Simulation summary

With PBE, we obtain for ordered Ge0.125Si0.875C [R3m] (under uniaxial strain of -3% in the [0001] direction) a cell length a of 3.125 Å, a c-axis length of 59.30 Å, a density ρ of 3.629 g cm⁻³, a mean nearest-neighbour distance of 1.867 Å, a shortest bond length from Ge to its first coordination sphere of 1.925 Å and a maximum first-shell Ge–neighbour separation r_max of 1.959 Å.
With GLLB-SC, we obtain for AlScSi2O7 [C2] (ε_biax = -0.75% in the (100) plane) (remark: doubtful) a hole effective mass (harmonic mean over directions) of 2.902 m_0.
Calculations on ordered Ga1.5Al0.5NAs [P3m1] (under an applied pressure of 7.5 GPa) with r2SCAN+D3(BJ) yield a DOS within ~0.2 eV of E_F of 0.113 states/eV per atom.
With PBE, we obtain for Mo3W2TaC6 [P3m1] (ε_biax = -0.75% in the (0001) plane) a DOS within ~0.4 eV of E_F of 0.283 states/eV per atom, an energy relative to the unstrained structure of 2.984 meV/atom and an average of the two in-plane principal stresses (tension taken as positive) of -5.991 GPa.
Calculations on nitratine (sodium nitrate) [R-3c] with PBE yield a static dielectric constant κ of 6. Experiment gives NaNO3 (R-3c) a static permittivity of 6.85 (powder, 292 K, radio-frequency dielectric measurement).
Calculations on SnCd4SeTe4 [R3m] with PET-OMAD-S (machine-learned potential) yield a lowest optical phonon frequency at Γ (imaginary shown as negative) of 29.90 cm⁻¹.
Calculations on ordered Ga0.5Al0.5P [R3m] with revPBE+D3(BJ) yield a hole effective mass (harmonic mean over directions) of 0.278 m_0.
Calculations on Bi2Hg3S2Cl8 [C2/m] with r2SCAN+D3(BJ) yield a volume of 27 Å³/atom. Measurements on it find a volume of 26.40 Å³/atom (293 K, diffraction).